Relaxed structures from a DFT study of α-Ga2O3 (R-3c) with Ge on 3.12% of the Ga sites (1.3×10²¹ cm⁻³); periodic array of neutral dopants, at the undoped r2SCAN lattice

They can include metastable forms, forms that only their symmetry keeps from distorting, and reference structures, such as a clean host or a free molecule. Many lattices were held, and may come from another functional.

A doped cell (31 Ga, 1 Ge and 48 O atoms), relaxed in r2SCAN on the undoped crystal's lattice:
80
Lattice="4.9855 8.6352 0 4.9855 -8.6352 0 -4.9855 -2.8784 -8.9624" pbc="T T T"
Ga -0.001 -8.635 -8.666
Ga -2.488 -4.316 -8.666
Ga 2.495 -4.321 -8.666
Ga 0.002 0 -8.592
O 3.483 -5.767 -7.859
O -1.731 -2.739 -7.857
O 3.239 -0.133 -7.857
O 0.981 -10.069 -7.84
O 0.756 -7.068 -7.839
O -1.51 -5.756 -7.839
O 0.759 -4.448 -7.838
O 3.246 -2.753 -7.839
O 0.982 -1.449 -7.84
O -1.743 -0.126 -7.842
O 0.766 1.573 -7.84
O 0.764 4.185 -7.84
Ga 2.491 -7.186 -7.017
Ga -0.007 -2.887 -7.015
Ga 4.987 -2.88 -7.025
Ga 2.507 1.435 -7.016
Ga 0.003 -5.756 -6.423
Ga -2.496 -1.429 -6.42
Ga 2.488 -1.449 -6.42
Ga 0.014 2.876 -6.422
O 1.73 -8.493 -5.584
O 1.74 -5.882 -5.599
O -0.759 -4.19 -5.598
O 4.246 -4.191 -5.604
O 1.507 -2.892 -5.582
O -0.758 -1.569 -5.604
O 4.224 -1.58 -5.603
O 1.739 0.126 -5.604
O -0.976 1.44 -5.606
O 4.011 1.435 -5.599
O 1.754 2.748 -5.584
O 1.509 5.768 -5.604
Ga 2.517 -4.323 -4.795
Ga 0.001 -0.001 -4.775
Ga 4.973 -0.015 -4.794
Ga 2.489 4.336 -4.794
Ga 2.497 -7.189 -4.189
Ga -0.006 -2.882 -4.188
Ga 4.988 -2.879 -4.184
Ga 2.5 1.433 -4.189
O 3.471 -8.627 -3.362
O 3.247 -5.618 -3.362
O 5.983 -4.327 -3.366
O 3.235 -3.018 -3.366
O 0.751 -1.318 -3.361
O 5.743 -1.292 -3.366
O 3.485 -0.003 -3.362
O 0.767 1.307 -3.361
O 3.244 5.619 -3.361
O 0.926 -4.368 -3.321
O 5.729 1.382 -3.324
O 3.322 2.983 -3.324
Ga 4.989 -5.765 -2.539
Ga 2.486 -1.439 -2.54
Ga 7.487 -1.434 -2.539
Ge 4.986 2.877 -2.471
Ga 2.519 -4.307 -1.944
Ga 0.002 0 -1.943
Ga 4.984 -0.029 -1.943
Ga 2.471 4.333 -1.942
O 4.227 -7.065 -1.124
O 4.24 -4.449 -1.122
O 1.737 -2.755 -1.125
O 6.719 -2.741 -1.12
O 4.002 -1.448 -1.121
O 1.742 -0.129 -1.124
O 6.719 -0.126 -1.124
O 4.25 1.591 -1.145
O 1.519 2.878 -1.125
O 6.468 2.883 -1.143
O 4.241 4.158 -1.144
O 4.006 7.192 -1.124
Ga 4.986 -2.88 -0.285
Ga 2.485 1.441 -0.294
Ga 7.482 1.429 -0.294
Ga 4.994 5.763 -0.295
